Simulation summary

Experimentally, CO2 (Pa-3) has a volume of 14.82 Å³/atom (150 K, diffraction).
Task: estimate the PBEsol+D3 result for carbon dioxide-III (No. 64).
Answer: V/N 13 A^3/atom

Q: What does SevenNet-l3i5 (machine-learned potential) give for RbKAgP (No. 11)?
A: The ΔEf is -0.4 eV per atom.